InBiSb2O8 (space group I-4)
functional: DFT (r2SCAN)
hole mass (harmonic mean over directions): 1.959 m_e

SiP2O7 (space group P63/m), (0001) in-plane biaxial strain of +2%, no out-of-plane cell relaxation
functional: DFT (PBEsol)
remark: doubtful
hole mass (harmonic mean over directions): 1.816 m_e

NaCu2VS4 (space group P-42m), +1.2% strain applied along the [110] axis
functional: DFT (PBEsol)
remark: doubtful
hole mass (harmonic mean over directions): 0.798 m_e

C5H12Cl2N4OZn (space group P-1), at a pressure of 1.5 GPa
functional: HSE06+D3(BJ)
remark: doubtful
hole mass (harmonic mean over directions): 4.364 m_e

ordered In0.2Al0.8P0.4As0.6 (space group Imm2)
functional: vdW-DF
hole mass (harmonic mean over directions): 0.407 m_e

GeH3Cl (space group Cmc21)
functional: r²SCAN+D3(BJ)
remark: doubtful
hole mass (harmonic mean over directions): 1.422 m_e

ordered Hg0.2Zn0.8Te (space group R3m), +1% strain applied along the [0001] axis
functional: DFT (r2SCAN)
hole mass (harmonic mean over directions): 0.236 m_e
energy relative to the unstrained cell: 0.669 meV/atom
uniaxial stress, positive in tension: 0.767 GPa

ordered CdS0.25Se0.75 (space group Pmm2)
functional: DFT (PBEsol)
hole mass (harmonic mean over directions): 0.182 m_e
shear modulus (Hill average): 15.96 GPa
Young's modulus (Hill average): 43.59 GPa
Poisson's ratio (Hill average): 0.366
longitudinal speed of sound in a polycrystal: 3.711 km/s

ordered PbS0.5Se0.5 (space group P3m1)
functional: DFT-LDA
hole mass (harmonic mean over directions): 0.301 m_e

MgPb4SSe4 (space group I4/m)
functional: DFT (r2SCAN)
hole mass (harmonic mean over directions): 0.225 m_e

In3Al3P2As4 (space group P3m1)
functional: DFT (PBEsol)
hole mass (harmonic mean over directions): 0.143 m_e

ordered In0.25Sc0.125Al0.625N (space group Cm)
functional: DFT-LDA
hole mass (harmonic mean over directions): 1.235 m_e

Ca2ZnO3 (space group P-3m1)
functional: v2-sregTM
hole mass (harmonic mean over directions): 0.913 m_e

ordered Cs0.5K0.5Te0.5Se0.5 (space group P3m1), at the lattice parameters of CsRbTeSe
functional: PBEsol+D3(BJ)
hole mass (harmonic mean over directions): 1.785 m_e

SrO (space group P63/mmc), -2% biaxial strain in the (11-20) plane
functional: DFT (PBEsol)
hole mass (harmonic mean over directions): 0.752 m_e
median energy of the optical transitions: 8.345 eV
energy relative to the unstrained cell: 8.516 meV/atom
mean in-plane stress, positive in tension: -3.982 GPa

BiTeF (space group P3m1)
functional: r²SCAN+D3(BJ)
hole mass (harmonic mean over directions): 0.453 m_e
median energy of the optical transitions: 3.778 eV

ordered Mg0.25Zn0.75Se0.125S0.125Te0.75 (space group Cm)
functional: DFT (r2SCAN)
hole mass (harmonic mean over directions): 0.286 m_e

HgZnSeTe (space group P1), P1 order with 58% unlike pairs
functional: DFT (r2SCAN)
hole mass (harmonic mean over directions): 0.134 m_e
energy relative to the Cc order: 9.804 meV/atom

KLi2LaBi2 (space group P-3m1)
functional: DFT (PBEsol)
hole mass (harmonic mean over directions): 0.441 m_e
shear modulus (Hill average): 19.50 GPa
Young's modulus (Hill average): 45.46 GPa
elastic constant C11: 65.27 GPa
elastic constant C12: 4.32 GPa

C6H18Cr2N12 (space group R-3)
functional: DFT (r2SCAN)
remark: doubtful
hole mass (harmonic mean over directions): 6.653 m_e

K2LiGaF6 (space group Fm-3m)
functional: hybrid DFT (HSE06)
remark: doubtful
hole mass (harmonic mean over directions): 2.818 m_e

Ag2CO3 (space group P21/m), +0.75% strain applied along the [100] axis
functional: DFT (PBEsol)
remark: doubtful
hole mass (harmonic mean over directions): 1.067 m_e

MgZrSe2 (space group P63/mmc)
functional: SOGGA11
remark: doubtful: the gap is so narrow that the bands may be inverted
hole mass (harmonic mean over directions): 0.346 m_e

Sr2TiSnO6 (space group Fm-3m)
functional: r²SCAN+rVV10
remark: doubtful
hole mass (harmonic mean over directions): 1.108 m_e

Zr3S4Se2, sheet
functional: DFT (r2SCAN)
hole mass (harmonic mean over directions): 0.218 m_e

HfGe2SiO8 (space group Cmmm)
functional: DFT (r2SCAN)
hole mass (harmonic mean over directions): 1.710 m_e

Ga4BP5 (space group R3m), at a pressure of 9 GPa
functional: DFT (r2SCAN)
hole mass (harmonic mean over directions): 0.246 m_e

MnI2 (space group C2/m)
functional: r²SCAN+rVV10
hole mass (harmonic mean over directions): 0.707 m_e
largest spin moment on one atom: 4.618 μB
expt.: MnI2 (hexagonal, P-3m1): ordered moment 4.6 μB (for Mn, neutron diffraction)

CsMnBr3 (space group Pm-3m), on the lattice of CsMnCl3
functional: hybrid DFT (HSE06)
hole mass (harmonic mean over directions): 0.695 m_e
largest spin moment on one atom: 4.459 μB
expt.: unstrained CsMnBr3 (P63/mmc): ordered moment 3.3 μB (for Mn, neutron diffraction)

RbKZnSe (space group F-43m)
functional: MS-B86bl
hole mass (harmonic mean over directions): 0.758 m_e

Rb2PdH6 (space group Fm-3m), -0.5% biaxial strain parallel to (001)
functional: DFT (r2SCAN)
remark: doubtful
hole mass (harmonic mean over directions): 3.658 m_e

AlAsO4 (space group C2221), -3% biaxial strain in the (001) plane, other dimensions held
functional: GLLB-SC
hole mass (harmonic mean over directions): 3.282 m_e